PET-OMat-S (machine-learned potential) predicts that Ga₂AlP₂As (I-4m2) has a softest optical mode frequency at q = 0 (negative if unstable) of 81.76 cm^-1, an average lattice thermal conductivity at room temperature of 25.20 W m-1 K-1, a κ_lat ⊥ c at room temperature of 28.16 W m-1 K-1 and an orientation-averaged phonon thermal conductivity at room temperature for isotopically pure material of 25.58 W m-1 K-1.
DFT (PBE) predicts that cubic K₂SiF₆ (Fm-3m) has a conduction-band effective mass of 0.57 m₀.
DFT (r2SCAN) gives half-Heusler MgNiBi (F-43m) a mean atomic volume of 19.9 Å³/atom.
MEAM (force field) gives beta-PdCu ([110] axis strained uniaxially by -2%) a mean atomic volume of 12.7 Å³/atom. Measurements on unstrained PdCu (Pm-3m) find a volume of 13.34 Å³/atom (diffraction).
DFT-LDA predicts that B2 IrAl (under 2.5 GPa pressure) has an avg. Fermi velocity v_F of 4.561 10⁵ m/s.
DFT (PBE) gives PdNiSi₄ (P4/mmm) (constrained to the CoNiSi₄ lattice) a mean density of states in a window of roughly ±0.2 eV centred on E_F of 0.269 states/eV per atom.
DFT (r2SCAN) gives WSiC₂ (R3m) a mean atomic volume of 11.6 Å³/atom.
PBE+D3(BJ) gives wurtzite ZnO (P63mc) (+2.4% biaxial strain in the (0001) plane) a harmonic average of the effective mass of holes over crystal directions of 0.488 m₀, an energy relative to the unstrained structure of 7.790 meV atom⁻¹ and a mean in-plane stress (negative in compression) of 4.333 GPa. In the lab, unstrained ZnO (wurtzite, P63mc) shows a hole mass of 0.6 m_e (298 K).
DFT (PBEsol) predicts that TiMo (Pm-3m) has a mean density of states in a window of roughly ±0.2 eV centred on E_F of 1.675 states/eV per atom, an avg. Fermi velocity v_F of 4.299 10⁵ m/s, a directionally averaged bare plasma frequency of 8.641 eV and an orientationally averaged ρλ figure of merit of 3.654 10⁻¹⁶ Ω m².
optB86b-vdW predicts that Na₃OCl (Pm-3m) ((001) in-plane biaxial strain of +1%) has an energy relative to the unstrained structure of 0.840 meV atom⁻¹ and a mean in-plane stress (negative in compression) of 0.823 GPa.
PET-OMAD-S (machine-learned potential) predicts that TaRuN (P4/nmm) has a mean atomic volume of 11.8 Å³/atom.
PET-OMAD-S (machine-learned potential) gives B2 NiAl (Pm-3m) (at 5 GPa) (remark: without LO-TO splitting) an ω_max(Γ) of 316 cm^-1.
DFT (r2SCAN) gives TaWMoAs3 (P3m1) a mean density of states in a window of roughly ±0.2 eV centred on E_F of 0.510 states/eV per atom, a G_VRH of 113.1 GPa, a Young's modulus (Voigt–Reuss–Hill average) of 284.6 GPa, a c11 of 280.1 GPa, a c12 of 113.5 GPa and a c13 of 156.6 GPa.
DFT (PBE) gives NbTiN₂ (R3m) a mean density of states in a window of roughly ±0.2 eV centred on E_F of 0.589 states/eV per atom and an avg. Fermi velocity v_F of 3.893 10⁵ m/s.
SCAN predicts that Hg₂STe (P-4m2) has a mean atomic volume of 29.9 Å³/atom.
PBEsol+SOC predicts that cubic TaC has a mean atomic volume of 11.0 Å³/atom. When it is measured, the volume is 11.04 Å³/atom (diffraction).
AM05 predicts that w-AlN has a harmonic average of the effective mass of holes over crystal directions of 0.636 m₀.
DFT (PBEsol) predicts that L12 YPt₃ has a ρ(300 K) of 14.2 uOhm cm.
DFT-LDA gives Hf₃ZrN₄ (Pm-3m) a mean density of states in a window of roughly ±0.2 eV centred on E_F of 0.311 states/eV per atom.
DFT (PBEsol) gives TiAg₂Al (P4mm) (remark: without LO-TO splitting) an ω_max(Γ) of 304 cm^-1.
PET-OMAD-S (machine-learned potential) gives Zr₃Hf (Pm-3m) a softest optical mode frequency at q = 0 (negative if unstable) of 108.2 cm^-1.
PET-OMat-S (machine-learned potential) gives fluorite-type SrCl₂ (Fm-3m) (under 3 GPa pressure) an average lattice thermal conductivity at room temperature of 3.954 W m-1 K-1 and an orientation-averaged phonon thermal conductivity at room temperature for isotopically pure material of 3.993 W m-1 K-1. When SrCl2 (Fm-3m) at ambient pressure is measured, the thermal conductivity is 2.3 W/(m K) (300 K).
DFT (PBEsol) predicts that wurtzite InN (P63mc) (+3% biaxial strain in the (0001) plane) has a G_VRH of 53.89 GPa, a Young's modulus (Voigt–Reuss–Hill average) of 139.5 GPa, a c11 of 193.2 GPa, a c12 of 81.17 GPa, a c13 of 75.34 GPa and a c33 of 170.6 GPa. As measured, InN (P63mc) has a C11 of 225 GPa (film, grazing-incidence inelastic x-ray scattering), a C13 of 108 GPa (film, grazing-incidence inelastic x-ray scattering) and a C33 of 265 GPa (film, grazing-incidence inelastic x-ray scattering). As measured, unstrained InN (P63mc) has a C12 of 104 GPa (298 K).
DFT (PBEsol) gives Ga₂AlP₂Sb (I-4m2) an E_f of -0.30 eV atom⁻¹.